Computed values

At the AFQMC on cohesion (against r2SCAN) level, cubic K2LiAlF6 (Fm-3m) shows an AFQMC correction to the cohesive energy of 0.03 eV atom⁻¹.
At the r2SCAN level, a (110)-oriented surface of Rb2Pb2O3 (I2_13) (remark: may be polar) shows a specific surface energy of 0.46 J m⁻².
According to r2SCAN, TiPdAu2 (Pmmn) has a density of 14.10 g/cm3, a ΔE vs. competing phases of -4 meV/atom, a cohesive energy of 4.39 eV atom⁻¹ and an electronic density of states at the Fermi level N(EF) of 0.37 per eV per atom.
According to r2SCAN, RbCu2S3 (C2/m) has a density of 3.35 g/cm3, a ΔE vs. competing phases of 172 meV/atom and a cohesive energy of 3.33 eV atom⁻¹.
According to r2SCAN, Y4SiS3 (I4/mmm) has a ΔEf of -2.00 eV atom⁻¹.
At the r2SCAN+U level, CaLaFeTaO6 (Pc) shows a ΔEf of -3.16 eV atom⁻¹.
At the HSE06 level, BeZnSi2P4 (I-42m) shows a computed Eg (direct) of 1.55 eV.
According to r2SCAN+rVV10, a (10-10)-oriented surface of Ca5Sb3 (P6_3/mcm) has a specific surface energy of 0.79 J m⁻².
At the r2SCAN level, ScAu8 (I4/mmm) shows a net magnetization of 0.00 Bohr magnetons per atom.
According to r2SCAN, chalcopyrite copper indium sulfide (I-42d) has a ΔEf of -0.64 eV atom⁻¹. Experimentally, it has a formation enthalpy of -221.7 kJ/mol.
According to r2SCAN, BaCO3 (R-3c) has a density of 3.84 g/cm3 and a cohesive energy of 6.01 eV atom⁻¹. When BaCO3 (Pnma) is measured, the density is 4.3 g/cm³ (synthetic).
According to r2SCAN+rVV10, rock-salt yttrium mononitride (Fm-3m) has a B0 of 173 GPa.
According to r2SCAN+rVV10, SrBi2W4O16 (C2/c) has a computed band gap of 3.60 eV.
At the r2SCAN level, wurtzite-derived zinc silicon nitride shows an exothermicity of the O2 uptake reaction of 5.72 eV per molecule and a first-step gravimetric O2 capacity of 39.5 %.
At the r2SCAN level, a (101)-oriented surface of MnSc2Se2S2 (Imma) shows a specific surface energy of 0.72 J m⁻².
At the derived from the RPA on the spins' coupling (on r2SCAN+U's orbitals) level, fluorite-type manganese difluoride shows an absolute total-energy difference between ferromagnetic order and the most favorable alternative spin ordering in the random-phase approximation of 6.4 meV per magnetic atom.
According to rev-vdW-DF2, B1 lead(II) telluride has a volume per atom of 34.6 Å^3/atom. Experiment gives it a volume of 33.36 Å³/atom (120 K, diffraction).
At the r2SCAN level, the (131) surface of ScNiSi3 (Cmmm) (no spin) shows a work function of 4.40 eV.
According to r2SCAN, K2Hg3F8 (C2/m) has a B0 of 33 GPa.
At the r2SCAN+D4 level, C18H14O2N4 (C2/c) shows a shear modulus G of 6 GPa and a tensile modulus of 15 GPa.
According to HSE06, Rb2NaP (P6_3/mmc) has a computed Eg (direct) of 0.90 eV.
According to r2SCAN, a (132)-oriented surface of Fe4O5 (Cmcm) has a specific surface energy of 1.07 J m⁻².
According to r2SCAN, a (01-18)-oriented surface of ZnMnSe2 (R3m) has a specific surface energy of 0.46 J m⁻².
According to r2SCAN+D4, C4H2ON3ClF6 (P2_1/c) has a shear modulus G of 3 GPa and a tensile modulus of 7 GPa.
At the r2SCAN level, Ga2Si2O7 (P2_1/c) shows a computed Eg (direct) of 4.61 eV.
At the r2SCAN level, a (411)-oriented surface of Nb8Mn (I4/mmm) shows a specific surface energy of 2.42 J m⁻².
At the HSE06 level, barium orthoarsenate (R-3m) shows a computed Eg (direct) of 6.57 eV.
At the r2SCAN+DMFT at 600 K, paramagnetic level, GaTi3N2 (P63/mmc) shows a mass enhancement m*/m from DFT+DMFT of 1.19, an electronic specific heat coefficient γ per formula unit from dynamical mean-field theory of 13.0 mJ/(mol K²), a DMFT instantaneous local magnetic moment of 1.505 μ_B, a DMFT local moment m_loc on long timescales of 0.14 μ_B and a DMFT-calculated electronic gap of the paramagnet of 0.0 eV.
At the r2SCAN+U level, Mn2CrSbO6 (R3) shows a density of 5.55 g/cm3 and a ΔE vs. competing phases of -2 meV/atom.
At the r2SCAN level, Mg11Ni4Cd9 (Cmmm) shows a ΔEf of -0.10 eV atom⁻¹.
According to r2SCAN+U, a (11-20)-oriented surface of BaMnF6 (R-3m) has a specific surface energy of 0.30 J m⁻².
According to r2SCAN+rVV10, a (101)-oriented surface of CdS2O3·2H2O (P2_1/c) has a specific surface energy of 0.33 J m⁻².